| formula | space group | case | theory | result | observed |
|---|---|---|---|---|---|
| HgH2PO4 | P-1 | - | the Bethe-Salpeter equation (on r2SCAN's bands) | lowest singlet exciton binding energy from the Bethe–Salpeter equation 0.988 eV; E(first bright exciton) − E(S1) 0.000 meV; energy of the first non-dark singlet exciton relative to the lowest singlet 0.000 meV; total oscillator strength density of the lowest-lying bright exciton 2.45 per nm³; first bright exciton's oscillator strength in its most strongly absorbed polarisation 7.4 per nm³; E(S1) − E(T1) 812.8 meV | - |
| B2 Be1 Ca1 O5 | I-4 | gap: HSE06, wavelength: 589, thickness: 500 | r2SCAN with independent particles and HSE06's gap, at 589 nm | real part of the refractive index at 589 nm (provided the direct gap exceeds the photon energy) 1.52; birefringence Δn at 589 nm for a photon energy below the direct gap 0.018 | - |
| Cl1 Cs1 F2 | R-3m | - | HSE06 hybrid DFT | theoretical bandgap energy 5.74 eV | - |
| orthorhombic dicalcium silicide | Pnma | - | r2SCAN meta-GGA | high-frequency dielectric constant ε∞ (r2SCAN) 12.65 | - |
| Ru1 Te1 Ti1 | F-43m | - | r2SCAN, of the electrons alone, at long wavelengths | refractive index 4.146; birefringence δ 0.000 | - |
| Ca2 Cd2 Mg1 | I4/mmm | - | r2SCAN meta-GGA | ρ_calc 3.98 g/cc; decomposition energy ΔEd (compound minus competing phases) 100 meV per atom; cohesive energy (E_coh) 1.82 eV/atom; N(EF) 0.52 per eV per atom | - |
| PbBi2O4 | R-3m | - | DFT (PBE) | ρ_calc 7.91 g/cc; decomposition energy ΔEd (compound minus competing phases) 79 meV per atom; cohesive energy (E_coh) 4.01 eV/atom | - |
| Ba2 O6 Ti1 Zr1 | Fm-3m | - | r2SCAN meta-GGA | cell volume per atom 13.7 Å³ per atom | - |
| Heusler Rh2CuSn | Fm-3m | - | r2SCAN meta-GGA | E_f -0.37 eV/atom | - |
| F2 O1 Pb2 | P4_2/mcm | - | r2SCAN meta-GGA | ρ_calc 7.62 g/cc; decomposition energy ΔEd (compound minus competing phases) 17 meV per atom; cohesive energy (E_coh) 4.08 eV/atom | F2 O1 Pb2 (phase not stated): density 8.16 g/cm³ (tetragonal) |
| Rb1 Sb1 Te2 | R-3m | - | r2SCAN+rVV10 | lowest optical phonon frequency ω_opt(Γ) 54 1/cm; top of the phonon spectrum at Γ with the LO–TO correction applied 165 1/cm | - |
| YNb6Sn6 | P6/mmm | - | r2SCAN meta-GGA | cell volume per atom 21.4 Å³ per atom | volume 20.92 Å³/atom (293 K, diffraction) |
| OsSbP | P21/c | - | r2SCAN+rVV10 | net magnetization 0.00 Bohr magnetons per atom | - |
| As1 Br6 Sb1 | R3 | - | HSE06 hybrid DFT | theoretical smallest direct gap 3.42 eV | - |
| kesterite CZTSe | I-4 | - | HSE06 hybrid DFT | theoretical bandgap energy 0.78 eV | band gap 1.0 eV (tetragonal) |
| Al1 Sr1 Zn4 | Cmmm | compare: mixture | DFT-LDA | LDA equilibrium volume 17.37 Å³ per atom; formation energy in the local density approximation -0.250 eV/atom | - |
| TeO2 | P41212 | - | G0W0 from r2SCAN (with r2SCAN's spin-orbit coupling added) | theoretical min. direct gap (G0W0, incl. SOC) 5.36 eV; theoretical offset of the smallest direct gap above the band gap in G0W0 with SOC 0.19 eV | - |
| Ca1 Sn2 | P-3m1 | - | r2SCAN meta-GGA | E_f -0.49 eV/atom | - |
| Ba1 O8 Pb1 W2 | I-4 | temperature: 300 | Boltzmann equation in r2SCAN | average lattice thermal conductivity at 300 K (r2SCAN) 0.77 W/(m·K); lowest directional κL at 300 K (r2SCAN, phonon BTE) 0.75 W/(m·K); lattice thermal conductivity anisotropy ratio κ_max/κ_min at 300 K (BTE, r2SCAN) 1.05; average frequency-normalised phonon linewidth at 300 K (Boltzmann transport, r2SCAN) 6.2 %; relative coherence contribution to the lattice thermal conductivity at 300 K (BTE, r2SCAN) 40 % | - |
| Ca2YPt | Cmcm | - | r2SCAN meta-GGA | ρ_calc 5.06 g/cc; decomposition energy ΔEd (compound minus competing phases) 77 meV per atom; cohesive energy (E_coh) 4.11 eV/atom; N(EF) 0.83 per eV per atom | - |
| Pb1 S4 Sr3 | P4/mmm | - | r2SCAN meta-GGA | m*_DOS,e 0.98 m_e; electron effective mass in the lightest direction 0.17 m_e; interband spacing to the next-higher band at the electron band edge 1.15 eV; hole DOS mass 0.94 m_e; mh* along the lightest direction 0.19 m_e; hole effective mass in the heaviest direction 23.87 m_e | - |
| Ac1 In3 | Pm-3m | - | r2SCAN meta-GGA | E_f -0.49 eV/atom | - |
| tungstic oxide (WO3) | R3 | - | r2SCAN meta-GGA | E_f -2.30 eV/atom | WO3 (yellow, P21/c): formation enthalpy -840 kJ/mol (298 K) |
| ZrI2 | Pmn21 | - | r2SCAN meta-GGA | electron effective mass m* 1.00 m_e | - |